DFT results

Calculations on HgSTe4 (Pmmn) (at p = 6 GPa) with r2SCAN meta-GGA yield a density ρ of 7.812 g/cm³, an avg. NN distance rNN of 2.750 Å, a minimum distance from Hg to its nearest neighbors of 2.854 Å, a maximum distance from Hg to its first-shell neighbors of 3.051 Å and a dilatation ΔV/V of -20.41 %. Experimentally, Si2N2O (Cmc21) has a static permittivity of 6.1 (ceramic, sintered with lithium oxide additive). Calculations on sinoite (Si2N2O) (uniaxial [010] strain of +2.4%) with DFT (PBE) yield a low-frequency dielectric constant of 6.3. Calculations on sodium indium fluoride (NaInF4) (R-3m) with DFT-LDA yield a ΔEf of -2.79 eV/atom. With DFT (PBEsol), we obtain for zirconium titanium nitride (ZrTi3N4) (R-3m) (+0.8% equibiaxial strain in (0001)) a relative change in the (0001) interplanar spacing of -0.611 %. With DFT (PBE), we obtain for chalcostibite-type CuSbSe2 a calculated minimum direct band gap of 0.625 eV. With DFT (PBE), we obtain for wurtzite AlSb (P63mc) (-2.4% biaxial strain in the (0001) plane) an E_strain of 13.05 meV/atom and a mean in-plane stress σ∥ (positive = tensile) of -2.953 GPa. With r2SCAN meta-GGA, we obtain for V5CN4 (R-3m) (+1% equibiaxial strain in (11-20)) an average volume per atom of 8.8 Å^3/atom. Calculations on a 2D sheet of CrAgP2Se6 (uniaxially strained in-plane by +1.2%, normal to a shortest lattice vector) with DFT-LDA yield a maximum local spin moment of 3.190 μB. Calculations on molybdenum cobalt boride (MoCo2B4) (Immm) with r2SCAN meta-GGA yield a calculated band gap of 0.00 eV. With PBE+D3(BJ), we obtain for Ag2ClBr (Imma) (+3.6% equibiaxial strain in (001), other strain components zero) a calculated minimum direct band gap of 0.703 eV. Calculations on tetragonal CaCl2 (at p = 3 GPa) with WC yield a directional harmonic mean hole mass ⟨1/mh*⟩⁻¹ of 1.949 m_0. Calculations on SiGe5P8 (Pm) with DFT (PBE) yield an average volume per atom of 23.5 Å^3/atom. With PET-OMAD-S (machine-learned potential), we obtain for CaYAl8 intermetallic (Cmmm) (uniaxial [010] strain of -1.2%) an E_strain of 0.684 meV/atom and a tension-positive uniaxial stress of -0.917 GPa. With DFT (PBEsol), we obtain for rutile VO2 a mean density of states in a window of roughly ±0.4 eV centred on EF of 0.529 states/eV per atom, a spin polarization P close to the Fermi level of 86.01 % and a maximum local spin moment of 1.172 μB. Calculations on zirconium titanium oxide (ZrTi3O8) (P-4m2) (at p = 4 GPa) with GFN1-xTB (tight binding) yield an electron effective mass of 1.12 m_0. Calculations on SnMg2GeO4 (Cm) with r2SCAN meta-GGA (remark: doubtful) yield a directional harmonic mean hole mass ⟨1/mh*⟩⁻¹ of 1.230 m_0. In the lab, InN (P63mc) shows a volume of 15.39 Å³/atom (diffraction). With PW91, we obtain for w-InN an average volume per atom of 16.5 Å^3/atom. Calculations on beta-SiC with GFN1-xTB (tight binding) yield an energy difference ΔE with respect to the R3m phase of -418.2 meV/atom. With DFT (PBEsol), we obtain for magnesium copper selenide (Mg4CuSe5) (I4/mmm) a unit-cell edge length a of 3.803 Å, a c of 26.87 Å, a density ρ of 4.748 g/cm³, an avg. NN distance rNN of 2.637 Å, a minimum distance from Cu to its nearest neighbors of 2.570 Å and a maximum distance from Cu to its first-shell neighbors of 2.689 Å. Calculations on AsAlNSb (R3m) with DFT (PBEsol) yield a ΔEf of 0.35 eV/atom. With DFT (PBEsol), we obtain for HfZr intermetallic (Pm-3m) an average volume per atom of 21.5 Å^3/atom. With PET-OMat-S (machine-learned potential), we obtain for PtNi4 intermetallic (R-3m) (-2% equibiaxial strain in (0001)) an average volume per atom of 11.7 Å^3/atom. In the lab, LaCl3 (P63/m) shows a band gap of 7.0 eV. With GW (G0W0 from PBE), we obtain for hexagonal LaCl3 (P6_3/m) a calculated band gap of 7.26 eV. With MACE-MPA-0 (machine-learned potential), we obtain for Sb2SC (P6_3/mmc) an average volume per atom of 19.1 Å^3/atom.